| formula | symmetry | system | method | calculated E$_{gap}$ [eV] | experimental value |
|---|---|---|---|---|---|
| Al$_3$GaO$_6$ | Pc | - | DFT-PBEsol | 4.4 | Al3GaO6 (alloy, R-3c): band gap = 7.88 eV (film, XPS energy-loss onset) |
| PdTl$_2$F$_6$ | Fm-3m | - | DFT-HSE06 | 3.7 | - |
| Hf$_2$PtS$_6$ | P-3m1 | +2% uniaxial strain along [11-20] | r2SCAN50+SOC | 3.9 | - |
| SrBaNH | R3m | - | TPSS | 1.7 | - |
| PdP2 | C2/c | -1.6% uniaxial strain along [001] | B3PW91 | 1.4 | unstrained PdP2 (C2/c): band gap = 0.65 eV |
| Y$_4$CNO$_2$ | I4/mmm | on the lattice of Sc4CNO2 | DFT-HSE06 | 0.0 | - |
| SrPtZnAl$_2$ | I4mm | - | optB88-vdW | 0.0 | - |
| HfZrAl$_2$ | Amm2 | - | TASK | 0.0 | - |
| WMoO$_6$ | R3m | -1% uniaxial strain along [0001] | DFT-HSE06 | 3.4 | - |
| LuCu$_2$GaS$_4$ | I-4 | - | DFT-HSE06 | 2.6 | - |
| CuAuC$_8$N$_6$ | Cm | - | HSE06+D3 | 4.3 | - |
| AgAlS$_2$ | R-3m | - | evGW0@r2SCAN | 2.8 | AgAlS2 (I-42d): band gap = 3.13 eV (single crystal, room-temperature gap) |
| Rb$_4$AuCl$_3$ | Pm-3m | on the lattice of K4AuCl3 | PBEsol0 | 4.7 | - |
| wurtzite CdTe | - | - | HISS+SOC | 1.6 | CdTe (P63mc): band gap = 1.47 eV (film, UV-Vis absorption) |
| NbNi$_2$ | Fmmm | - | DFT-HSE06 | 0.0 | - |
| Sc$_2$Zn$_3$Ge | R-3m | - | DFT-HSE06 | 0.0 | - |